Compound & Symmetry & Case & expt. & Method & Result \\
\hline
Al4InP2Sb3 & Imm2 & +0.75% uniaxial strain along [001] & - & HSE06 & calculated E$_{g}$^dir 1.396 eV; elastic strain energy 0.312 meV atom⁻¹; σ (uniaxial, tension positive) 0.500 GPa \\
Rb2ZnSnTe4 & I-42m & -1.5% uniaxial strain along [001], other dimensions held & - & HSE06 & calculated E$_{g}$^dir 1.923 eV; hole effective mass (harmonic mean over directions) 0.675 m₀; elastic strain energy 1.344 meV atom⁻¹; σ (uniaxial, tension positive) -0.745 GPa \\
rhombohedral CH$_{6}$F$_{6}$N$_{3}$As & R$\bar{3}$m, #166 & 6 GPa & - & r²SCAN+rVV10 & calculated E$_{g}$^dir 3.764 eV \\
monoclinic P$_{4}$Se$_{2}$S$_{3}$ & C2/c, #15 & - & - & r²SCAN-L & calculated E$_{g}$^dir 0.948 eV \\
orthorhombic disodium peroxide & Cmce, #64 & - & - & HSE06 & calculated E$_{g}$^dir 4.650 eV; hole effective mass (harmonic mean over directions) 2.842 m₀ \\
tetragonal xenon(II) chloride & I4/mmm, #139 & - & - & r²SCAN+D4 & calculated E$_{g}$^dir 3.150 eV \\
Sr3Ga2Cu2O5Se2 & I4/mmm & +1% uniaxial strain along [100], other dimensions held & - & HSE06 & calculated E$_{g}$^dir 0.971 eV \\
monoclinic Sr$_{2}$SnH$_{8}$ & C2/m, #12 & +2% biaxial strain in (001), no Poisson relaxation & - & HSE06 & calculated E$_{g}$^dir 3.458 eV; elastic strain energy 2.122 meV atom⁻¹; average in-plane stress (tensile positive) 1.287 GPa \\
monoclinic auric fluoride & C2/m, #12 & - & - & HSE06+D3(BJ) & calculated E$_{g}$^dir 3.416 eV; median photon energy of the optical transitions 8.500 eV \\
monoclinic C$_{2}$H$_{8}$IN & C2/m, #12 & - & - & GLLB-SC & calculated E$_{g}$^dir 7.829 eV \\
orthorhombic Li$_{2}$AgTaSe$_{2}$S$_{2}$ & Fmm2, #42 & - & - & evGW@r²SCAN & calculated E$_{g}$^dir 3.703 eV \\
orthorhombic Freon 13 & Cmc2$_{1}$, #36 & 4 GPa & - & PBE0 & calculated E$_{g}$^dir 9.594 eV \\
tetragonal InGa$_{2}$AlAs$_{4}$ & I$\bar{4}$, #82 & - & - & HSE06 & calculated E$_{g}$^dir 1.409 eV \\
tetragonal NaLiBeGeSe$_{4}$ & I$\bar{4}$, #82 & uniaxially strained by -1% along [001] & - & r2SCAN & calculated E$_{g}$^dir 2.729 eV \\
monoclinic C$_{7}$H$_{4}$Cl$_{2}$O & P2$_{1}$, #4 & - & - & HISS & calculated E$_{g}$^dir 4.229 eV \\
monoclinic BaSrSb$_{2}$O$_{6}$ & Cm, #8 & - & - & MS1 & calculated E$_{g}$^dir 1.776 eV \\
monoclinic PbN3Br & #11 & on the lattice of PbN3Cl & - & GW (G0W0@r²SCAN) & calculated E$_{g}$^dir 4.418 eV; median photon energy of the optical transitions 6.927 eV \\
rhombohedral YZnPS & R$\bar{3}$m, #166 & - & - & HSE06+D3 & calculated E$_{g}$^dir 1.993 eV \\
TiGeO4 & I-4 & +0.75% biaxial strain in the (001) plane & - & r2SCAN & calculated E$_{g}$^dir 4.982 eV \\
β′-MoO3 & P21/c & at 4.5 GPa & MoO3 (orthorhombic alpha-MoO3, Pnma): smallest direct gap 3.2 eV (nanostructure, diffuse reflectance spectroscopy) & HSE12 & calculated E$_{g}$^dir 3.541 eV \\
C10H8Br2Cl2Sb2Pt & P-1 & - & - & HSE06+D3(BJ) & calculated E$_{g}$^dir 0.709 eV \\
tetragonal Mg$_{2}$SnSe$_{4}$ & I$\bar{4}$2m, #121 & - & - & HSE06 & calculated E$_{g}$^dir 2.782 eV; isotropic shear modulus μ (Hill approximation) 12.63 GPa; Hill-averaged Young's modulus 32.61 GPa; stiffness matrix element C11 35.37 GPa; stiffness matrix element C12 16.35 GPa; stiffness matrix element C13 23.89 GPa \\
Cs2TeO2F4 & I4/mmm & at 3 GPa & - & HSE06 & calculated E$_{g}$^dir 5.340 eV \\
zinc orthosilicate-V & Imma, #74 & - & Zn2SiO4 (willemite, R-3): band gap 5.4 eV & LDA & calculated E$_{g}$^dir 2.438 eV \\